| Crystal | Symmetry | Theory | Remark | Volume per atom [Å³/atom] | measured |
|---|---|---|---|---|---|
| barium titanate | C2/m | MACE-MPA-0 (machine-learned potential) | - | 17.1 | BaTiO3 (R3m): volume = 12.84 Å³/atom (diffraction) |
| ordered Cd₀.₈Hg₀.₂S | Imm2 | PET-MAD-S 1.6 (machine-learned potential) | - | 25.5 | - |
| LaNa₂SbTeS₃ | Pm | r2SCAN+D3(BJ)-ATM | - | 25.9 | - |
| W2Cu5Pt7Ni2 | I-42m | EAM (force field) | doubtful: it relaxed to a cell whose proportions differ from the given one's by over 8% | 13.5 | - |
| PbMgSSe | P6̄m2 | PBEsol | - | 23.0 | - |
| indium bismuthide | P6̄m2 | r2SCAN | - | 29.4 | InBi (P4/nmm): volume = 29.88 Å³/atom (diffraction) |
| Ni₅V | Cmmm | PET-OMat-S (machine-learned potential) | - | 11.0 | - |
| Ca4SbTe2Br | Cccm | r2SCAN | - | 31.9 | - |
| PdWV | P4/nmm | r2SCAN | - | 14.7 | - |
| Pd2ZnIn2 | P4/mbm | r2SCAN | - | 18.0 | - |
| Sn₂SiGeO₈ | I4̄m2 | SevenNet-0 (machine-learned potential) | - | 11.5 | - |
| InRh₂Fe | Fm3̄m | PBEsol | - | 14.6 | - |
| Zr5TaRu8AlGa | P2/m | r2SCAN | - | 16.2 | - |
| ZnHg₂Cd₂Se₅ | I4̄m2 | r2SCAN | - | 27.8 | - |
| Pt₃IrSb₈ | R3̄ | PBEsol | - | 22.3 | - |
| europium dicarbide | I4/mmm | MACE-MPA-0 (machine-learned potential) | - | 17.2 | EuC2 (C2/c): volume = 18.70 Å³/atom (298 K, diffraction) |
| Sn₂InAlBa₂H₂ | Pm | r2SCAN | - | 25.6 | - |
| InSc₂Y₃N₆ | Pmm2 | SCAN | - | 13.2 | - |
| Al₃CuInMg₂Ge₂ | Amm2 | HSE12s | - | 18.2 | - |
| vanadium oxytrifluoride | Cmc2₁ | HSE06+D3 | - | 13.8 | VOF3 (P21/c): volume = 13.02 Å³/atom (183 K, diffraction) |
| zirconium diselenide | Pca2₁ | WC | - | 22.6 | - |
| PtNi₃Nb₄Si₈ | I4̄2m | r2SCAN | - | 14.1 | - |
| Al₃Ta₂ | Fdd2 | EAM (force field) | - | 17.1 | - |
| Zr5Al | P-62m | r2SCAN | - | 22.1 | - |
| Al₂RuTi | F4̄3m | PBEsol | - | 14.2 | - |
| SnMg₂SrSi | I4mm | r2SCAN | - | 25.3 | - |
| SnCdO₂ | P2₁/m | PBEsol | - | 16.0 | - |
| InGaRu₄Sc₂ | P4/mmm | PBEsol | - | 15.3 | - |
| Cd2HgS3 | Cmc21 | r2SCAN | - | 25.7 | - |
| Ta₂WZrC₄ | P1̄ | MACE-MPA-0 (machine-learned potential) | - | 11.4 | - |
| Ti₃Se₂S₃Te | P1 | rev-vdW-DF2 | - | 21.3 | - |
| Cd₈Te₃Se₄S | Cm | PBEsol | - | 29.9 | - |